DFT results

The (10-10) surface of Mg2PtSi (P63/mmc) (11.0 Å film) was studied in LDA, where its work function φ equals 3.89 eV. Within optB88-vdW, a TiNb₂HfC₄(010) slab (C2/m) (film thickness 7.9 Å) is found to have a work function φ of 3.98 eV. Within GGA-PBEsol, MnTe2 (Pa-3) is found to have a density of states within about 0.4 eV of the Fermi energy of 0.867 states/eV per atom, a spin polarisation of the electronic states near the Fermi level of -78.69 % and a largest on-site spin moment of 1.179 μ_B. When MnTe2 (Pa-3) is measured, the ordered moment is 4.28 μB (for Mn, at 4 K). Within PET-MAD-S 1.6 (machine-learned potential), Ti₆CN₅ (P2/m) is found to have a formation energy of -1.86 eV per atom. A sheet of ReMoS₃Se (Pm) (1-layer slab) was studied in r2SCAN+D3(BJ), where its energy of cleavage equals 0.48 J/m2. Within r2SCAN+D3(BJ), a sheet of CdCl2-type cadmium bromide (3 layers thick) is found to have an electron affinity (EA) of 3.93 eV. a MnP-type zirconium monotelluride(100) slab (film thickness 11.1 Å) was studied in GGA-PBE, where its γ_surf equals 1.26 J/m2. Within GGA-PBEsol, a WSiC₂(010) slab (Pmn2₁) (film thickness 6.6 Å) is found to have an average nearest-neighbour interatomic distance of 1.900 angstrom, a z_max − z_min of the slab's atomic positions of 4.980 angstrom and a closest atom–atom distance of 1.879 angstrom. The (11-20) surface of In3NP2 (P3m1) (3.9 Å film) was studied in GGA-PBEsol, where its electron affinity (EA) equals 3.85 eV. Within r2SCAN+rVV10, an Al₂AsSb(112̄0) slab (R3m) (film thickness 8.4 Å) is found to have an E_vac − E_VBM of 5.34 eV. Within LDA, a WHf₃O₈(100) slab (Cmmm) (film thickness 6.8 Å) is found to have a density of states within about 0.2 eV of the Fermi energy of 0.420 states/eV per atom. Within LDA, Ta_Hf in TiWHf₂O₈ (Cmmm) (substitution level 1/4) (remark: doubtful: the cells may differ in a second way, such as a distortion that only some of them made, so their differences needn't come from the stated change) is found to have a ΔE_sub of 2.41 eV. an AlGa(101̄0) slab (R3̄m) (film thickness 10.0 Å) was studied in GGA-PBEsol (remark: doubtful), where its density of states within about 0.2 eV of the Fermi energy equals 0.393 states/eV per atom. Within HSE, neutral Se_S (next to 3 Cd and 3 Pb) in CdPb₂S₂Se (P3m1) (24 atoms/cell) is found to have a theoretical widest gap in the density of states around EF of 1.210 eV and a theoretical HOMO-LUMO gap of 1.210 eV. Sn₃SeTe₂ (P3̄m1) was studied in r²SCAN, where its theoretical HOMO-LUMO gap equals 0.000 eV. Within r²SCAN, neutral S_P in Li₂KPS₄ (I4̄2m) (32 atoms/cell) is found to have an average outward movement of the atoms coordinating the defect site of 0.095 angstrom and a largest host-atom relaxation distance of 0.095 angstrom.